| Crystal | Symmetry | Method | Remark | ΔEf [eV/atom] | lab value |
|---|---|---|---|---|---|
| rhombohedral RuGaCl6 | R-3 | r²SCAN | - | -0.92 | - |
| MgSn | Pm-3m | WC | - | -0.13 | - |
| Cu2NiSn | R3m | MS1 | doubtful: it includes the strain energy of another functional's geometry | -0.02 | Cu2NiSn (alloy, Fm-3m): formation enthalpy = -56.39 kJ/mol (298 K, tin solution drop calorimetry) |
| hexagonal SrGa2P2 | P63/mmc | r2SCAN+D3(BJ) | doubtful: it includes the strain energy of another functional's geometry | -0.80 | - |
| Cu2CdSiSe4 | Ama2 | MACE-MPA-0 (machine-learned potential) | - | -0.28 | - |
| C10H8 | P21/c | PET-MAD-S 1.6+D3(BJ) (machine-learned potential) | - | -0.03 | formation enthalpy = 78.53 kJ/mol (298.15 K, combustion calorimetry) |
| CuSbSe | Pmn21 | r²SCAN | - | -0.11 | - |
| hexagonal MnMoP2 | P63/mmc | r²SCAN | - | -0.63 | - |
| rhombohedral La2S2Te | R3m | rev-vdW-DF2 | - | -1.92 | - |
| ZrRhAs | P4/nmm | GGA-PBEsol | - | -0.48 | - |
| tetragonal CaLaZn | I4mm | HSE | doubtful: it includes the strain energy of another functional's geometry | -0.16 | - |
| TiAg5 | Cmmm | HSE | doubtful: it includes the strain energy of another functional's geometry | 0.08 | - |
| tetragonal V4CrSe4 | I4/m | PET-OMat-S (machine-learned potential) | - | -0.56 | - |
| tetragonal Hf4MnCu | P4/mmm | HSE | doubtful: it includes the strain energy of another functional's geometry | 0.18 | - |
| BaPbIrGe2 | I4mm | optB88-vdW | - | -0.45 | - |
| Zn5S2SeTe2 | C2/m | GGA-PBEsol | - | -0.34 | - |
| monoclinic MgHg2Se3 | Cc | HSE | - | -0.67 | - |
| hexagonal Mn6Bi2P | P-62m | MACE-MPA-0 (machine-learned potential) | - | 0.09 | - |
| orthorhombic Mn2Co3In | Cmmm | GGA-PBEsol | - | 0.08 | - |
| orthorhombic Cu2ZnTiS2Se2 | Fmm2 | DFT-LDA | - | -0.64 | - |
| orthorhombic Al4N2PSb | Amm2 | PET-MAD-S 1.6 (machine-learned potential) | doubtful: it relaxed to a cell whose proportions differ from the given one's by over 8% | -0.58 | - |
| Si3C2 | I-4m2 | GGA-PBEsol | - | 0.59 | - |
| orthorhombic ZrTiCu | Cmmm | r²SCAN | - | -0.09 | - |
| Pb3Si6C | Imm2 | r²SCAN | - | 0.56 | - |
| PdNi7Ge4 | P-3m1 | MACE-MPA-0 (machine-learned potential) | - | -0.29 | - |
| tetragonal Gd3Co2Zn | P4/mmm | GGA-PBEsol | doubtful | -0.18 | - |
| rhombohedral In4Al3P5Bi2 | R3m | GGA-PBEsol | - | -0.12 | - |
| Hf3SSe2Te3 | P3m1 | PET-OMat-S (machine-learned potential) | doubtful: it includes the strain energy of another functional's geometry | -1.11 | - |
| tetragonal Co4AgSn5 | P4/mmm | r²SCAN | doubtful | 0.26 | - |
| orthorhombic FeHf2Si2 | Immm | TM | doubtful: it includes the strain energy of another functional's geometry | -0.89 | - |
| Ga6In2N | Fm-3m | TM | - | 0.17 | - |
| monoclinic Pd2Al | C2/m | r²SCAN | - | -0.78 | - |